DFT results

Formula; Symmetry; System; Functional; Volume [Å³ per atom]; experiment
N; Cmcm; at 1.5 GPa; rev-vdW-DF2; 16.7; -
GaCu6Sb; Pmm2; -; DFT (r2SCAN); 13.3; -
Sn2Ag6Ca; P4/mmm; -; r2SCAN+SOC; 21.4; -
ZnPb4SeTe4; Cm; -; DFT (r2SCAN); 34.0; -
C3H20N4O10; Fmm2; at 4 GPa; r2SCAN+D3(BJ); 7.0; C3H20N4O10 (Fmm2) at ambient pressure: volume 8.10 Å³/atom (diffraction)
Sc2YS3; P-3m1; -; DFT-PBEsol; 18.2; -
Pb3Ir2RuSc3; P-62m; -; PET-OMAD-S (machine-learned potential); 18.9; -
cubic ReO3; -; -; DFT-PBEsol; 13.4; volume 13.02 Å³/atom (diffraction)
H-type La2Si2O7; P-1; +0.8% uniaxial strain along [010]; MACE-MPA-0 (machine-learned potential); 13.7; unstrained La2Si2O7 (P-1): volume 13.17 Å³/atom (diffraction)
AlB4Sb3P2; Fmm2; -; r2SCAN+rVV10; 20.1; -
Ga2TiF8; C2/m; -; PET-MAD-S 1.6 (machine-learned potential); 13.3; -
MgAgCl3; P-31m; -; DFT (r2SCAN); 23.0; -
Ni2SrGe2; I4/mmm; -; DFT (r2SCAN); 17.8; -
Ta2CrOs; P4/mmm; -; hybrid DFT (HSE06); 15.2; -
MnPd11; Immm; no spin; DFT-PBEsol; 14.2; -
Nb3TeI7; P3m1; uniaxially strained by +0.8% along [11-20]; PET-OMAD-S+D3(BJ) (machine-learned potential); 28.8; -